Zr5AlPb3 (space group P63/mcm, #193) was studied in r²SCAN, where its E_form equals -0.45 eV per atom.

Within r²SCAN, Na3Mg3HgPb2 (space group P-62m, #189) is found to have an atomic volume of 25.1 Å3/atom.

Within r2SCAN+rVV10, K2In2Al3F13 (space group C2/m) is found to have a density ρ of 3.66 g/cm³, a decomposition energy (negative if stable) of 33 meV atom⁻¹ and an atomisation energy per atom of 4.84 eV per atom.

Within r²SCAN, Li2RuSi (space group F-43m, #216) is found to have a highest zone-centre vibrational wavenumber excluding the longitudinal-optical (LO) shift of 482 cm-1, a wavenumber of the softest optical phonon of 270 cm-1 and an rms vibrational wavenumber of 343 cm-1.

niobium dioxide chloride (space group Pnma, #62) was studied in PBE+D3, where its atomic volume equals 18.5 Å3/atom.

Within linear response in r2SCAN, Ti2Cu2SiP (space group Pmc21, #26) is found to have an electron-phonon mass enhancement parameter λ of 0.29.

Within r2SCAN+rVV10, CsHgIBr2 (space group Pmm2, #25) is found to have a decomposition energy (negative if stable) of -3 meV atom⁻¹.

Within HSE06, ZnTaF6 (space group R-3m, #166) is found to have a total magnetic moment per atom of 0.00 μ_B/atom.

Within r²SCAN, Li3AuO (space group Pm-3m, #221) is found to have an E_form of -1.26 eV per atom.

PdPtPo2 (space group P-3m1) was studied in r2SCAN+rVV10, where its E_form equals -0.21 eV per atom.

MgAlSi (space group P-62m, #189) was studied in r²SCAN, where its density ρ equals 2.50 g/cm³, its decomposition energy (negative if stable) equals 88 meV atom⁻¹, its atomisation energy per atom equals 3.34 eV per atom and its DOS(EF) equals 0.40 per eV per atom.

Within HSE06, thallium hexachlorostannate (space group Fm-3m, #225) is found to have a calculated Eg^dir of 3.69 eV and a calculated band gap with SOC of 3.46 eV.

Na2CdSnS4 (space group I-42m, #121) was studied in r²SCAN, where its total (electronic + ionic) dielectric constant equals 6.9.

RbAl3Te5 (space group Cm, #8) was studied in r²SCAN, where its E_form equals -0.72 eV per atom.

Within HSE06, CaAl2O(BO3)2 (space group R32, #155) is found to have a calculated Eg^dir of 6.55 eV.

beryllium fluoride (space group I-43m, #217) was studied in r2SCAN+rVV10, where its lowest optical phonon frequency ω_opt(Γ) equals 68 cm-1 and its highest zone-centre phonon wavenumber with the longitudinal-optical (LO) correction equals 963 cm-1.

platinum monoboride (space group P4/nmm, #129) was studied in r²SCAN, where its total magnetic moment per atom equals 0.00 μ_B/atom.

Within HSE06, calcium fluoride (space group Pnma, #62) is found to have a calculated Eg^dir of 9.83 eV, a density ρ of 3.44 g/cm³ and a decomposition energy (negative if stable) of 53 meV atom⁻¹. As measured, CaF2 (CaF2 type, Fm-3m) has a density of 3.18 g/cm³. As measured, CaF2 (fluorite, Fm-3m) has a smallest direct gap of 11.7 eV (single crystal, Γ15-Γ1 interband transition, above exciton peak, reflection spectra).

AcPa2Pt3P3 (space group P-6m2, #187) was studied in r²SCAN, where its density ρ equals 12.42 g/cm³, its decomposition energy (negative if stable) equals 8 meV atom⁻¹, its atomisation energy per atom equals 6.15 eV per atom and its DOS(EF) equals 0.48 per eV per atom.

LiBeB2N3 (space group Cmcm, #63) was studied in HSE06, where its calculated band-gap energy equals 4.71 eV.

Within r2SCAN+rVV10, ThZn4 (space group I4/mmm, #139) is found to have an atomic volume of 18.2 Å3/atom. As measured, ThZn4 (I4/mmm) has a volume of 18.87 Å³/atom (diffraction).

NaPdGe (space group P4/nmm, #129) was studied in r²SCAN, where its density ρ equals 5.38 g/cm³, its decomposition energy (negative if stable) equals -6 meV atom⁻¹, its atomisation energy per atom equals 3.41 eV per atom and its DOS(EF) equals 0.31 per eV per atom.

RbAg2HS2 (space group I4mm, #107) was studied in r2SCAN with independent particles and r2SCAN's gap, at long wavelengths, where its static birefringence Δn (IPA) equals 0.126 and its static refractive index in the independent-particle approximation equals 2.37.

Within r²SCAN, PrYCl6 (space group P-6) is found to have a total (electronic + ionic) dielectric constant of 9.0.

Within r²SCAN, palladium hydride (space group P63/mmc, #194) is found to have an atomic volume of 8.6 Å3/atom. Measurements on PdH (Fm-3m) find a volume of 8.12 Å³/atom (diffraction).

MgTi2Rh2Sn2 (space group I-42d, #122) was studied in an independent-particle absorption spectrum (r2SCAN, shifted to HSE06's gap), where its ε∞ (IPA) equals 19.98, its static birefringence Δn (IPA) equals 0.077, its static refractive index in the independent-particle approximation equals 4.47, its difference in optical absorption threshold between polarizations equals 0.08 eV and its calculated blueshift of the optical absorption onset from the electronic band gap equals 0.28 eV.

Within r²SCAN, RbCaIrH6 (space group P3m1, #156) is found to have a density ρ of 4.14 g/cm³, a decomposition energy (negative if stable) of 29 meV atom⁻¹ and an atomisation energy per atom of 3.21 eV per atom.

Sr3In2P4 (space group Pnnm, #58) was studied in r2SCAN+rVV10, where its density ρ equals 4.27 g/cm³, its decomposition energy (negative if stable) equals -12 meV atom⁻¹ and its atomisation energy per atom equals 3.84 eV per atom. Measurements on Sr3In2P4 (Pnnm) find a density of 4.28 g/cm³ (orthorhombic, X-ray density).

hexagonal hafnium diboride was studied in r²SCAN, where its bandwidth of hyperbolic dispersion equals 0.00 eV, its chroma in the L*a*b* color space equals 2, its L* colour parameter equals 77, its a* (CIE 1976 L*a*b*) equals 1, its CIELAB b* equals 0.00 and its minimum plasma energy over polarizations equals 4.67 eV.

Within a learned potential, Reuss's bound at 300 K, on a structure that the potential relaxed and DFT didn't, Cr8Al3B6 (space group Cmmm, #65) is found to have a Reuss-averaged bulk modulus BR at 300 K (ML potential) of 185 GPa.

Within at 0 K, r2SCAN, Sr3Nb6Si4O26 (space group P31m, #157) is found to have a maximum clamped Pockels coefficient r^S of 43.01 pm/V, a n³r^S in the optimum orientation of 385.3 pm/V and a maximum clamped n³r/ε (ε along the applied field) of 14.03 pm/V.

Within r²SCAN, RbLiCl2 (space group P4/nmm, #129) is found to have an electronic part of the relative permittivity (εel) of 2.48.